| formula | symmetry | case | theory | remark | average volume per atom [Å^3/atom] | experimental value |
|---|---|---|---|---|---|---|
| orthorhombic ZrSe3 (zirconium triselenide) | Cmcm, No. 63 | under an applied pressure of 2 GPa | rev-vdW-DF2 | - | 22.3 | ZrSe3 (P21/m) at ambient pressure: volume = 23.74 Å³/atom (diffraction) |
| fluorite-type germanium(IV) oxide | - | - | DFT (r2SCAN) | - | 8.9 | GeO2 (P42/mnm): volume = 9.22 Å³/atom (diffraction) |
| rhombohedral SnAl2MnO6 | R3, No. 146 | - | GAM | - | 10.4 | - |
| SnSe2 | P21/c | - | r2SCAN+D3(BJ) | - | 31.0 | SnSe2 (P-3m1): volume = 25.74 Å³/atom (diffraction) |
| monoclinic Al5Ni3 | C2/m, No. 12 | biaxial ε_∥ = -1.5%, (001) plane | EAM (force field) | - | 12.6 | - |
| chalcopyrite copper aluminium ditelluride | - | biaxial ε_∥ = -1.5%, (001) plane | PET-OMAD-S (machine-learned potential) | - | 26.7 | - |
| In4GaP2Sb3 | C2 | - | DFT-PBEsol | - | 23.3 | - |
| rhombohedral Zn2Cu2Pd | R-3m, No. 166 | - | PET-OMat-S (machine-learned potential) | - | 13.4 | - |
| monoclinic Sn2Au5Cu5 | P2, No. 3 | under an applied pressure of 2.5 GPa | DFT (r2SCAN) | - | 15.6 | - |
| wurtzite cadmium(II) telluride | P6_3mc, No. 186 | - | WC | - | 33.9 | CdTe (F-43m): volume = 34.01 Å³/atom (diffraction) |
| SnBi4S7 | Cm | - | hybrid DFT (HSE06) | - | 26.5 | - |
| Y2Ni8SiGe | Immm | -1% biaxial strain in the (001) plane | DFT (r2SCAN) | - | 13.4 | - |
| trigonal BaZnO2 (barium zinc oxide) | P3_121, No. 152 | biaxial ε_∥ = -1.6%, (10-10) plane | PET-MAD-S 1.6 (machine-learned potential) | - | 16.5 | unstrained BaZnO2 (P3121): volume = 17.00 Å³/atom (diffraction) |
| monoclinic UBa2P2O10 | C2/m, No. 12 | biaxial ε_∥ = +2.25%, (100) plane | hybrid DFT (HSE06) | - | 16.4 | unstrained UBa2P2O10 (C2/m): volume = 15.35 Å³/atom (293 K, diffraction) |
| monoclinic ordered Sb3Te0.5Se1.5 | Pm, No. 6 | biaxial ε_∥ = +2.4%, (100) plane | CHGNet 0.3.0 (machine-learned potential) | - | 31.2 | - |
| monoclinic TaCrMg2N4 | P2/m, No. 10 | -0.75% axial strain in the [100] direction | SevenNet-0 (machine-learned potential) | - | 10.4 | - |
| trigonal MoSe2 (molybdenum(IV) selenide) | P-3m1, No. 164 | - | PET-OMAD-S (machine-learned potential) | - | 19.7 | - |
| trigonal Sn3Cu7Co2 | P3m1, No. 156 | - | SevenNet-0 (machine-learned potential) | - | 14.0 | - |
| alpha-B2O3 | P3121 | - | MACE-MPA-0 (machine-learned potential) | - | 10.2 | volume = 9.05 Å³/atom (diffraction) |
| tetragonal ZnIr2Fe | P4/mmm, No. 123 | - | vdW-DF-cx | not the ground state | 13.2 | - |
| K4ThSe4 | C2/m | - | DFT-PBEsol | - | 36.1 | - |
| monoclinic ordered Hf0.25Ti0.75O2 | Cm, No. 8 | - | PET-OMat-S+D3(BJ) (machine-learned potential) | - | 12.1 | - |
| trigonal BiBaSbO6 | P312, No. 149 | - | hybrid DFT (HSE06) | - | 16.6 | - |
| orthorhombic SnAg2SrS4 | I222, No. 23 | -1.6% axial strain in the [010] direction | hybrid DFT (HSE06) | - | 24.2 | - |
| Na3TeF | Pm-3m | +1.5% biaxial strain in the (001) plane | DFT (r2SCAN) | - | 20.7 | - |
| rhombohedral MgCaLi2I6 | R3, No. 146 | - | vdW-DF | - | 36.1 | - |
| ZrTi2V6 | C2/m | at 10 GPa | DFT-PBEsol | - | 13.8 | - |
| monoclinic Fe2As2O7 | P2_1/c, No. 14 | - | MACE-MPA-0 (machine-learned potential) | doubtful: it relaxed to a cell whose proportions differ from the given one's by over 8% | 13.0 | - |
| cubic CO (carbon monoxide) | Fm-3m, No. 225 | - | optPBE-vdW | - | 8.1 | - |
| tetragonal Sb2S2Te | I4/mmm, No. 139 | - | PET-OMAD-S (machine-learned potential) | - | 24.6 | - |
| CsRbCa2Bi2 | P4mm | - | PET-MAD-S 1.6 (machine-learned potential) | - | 44.2 | - |
| rhombohedral Ge3Si4C3 | R3m, No. 160 | under an applied pressure of 1.5 GPa | DFT-PBEsol | - | 14.5 | - |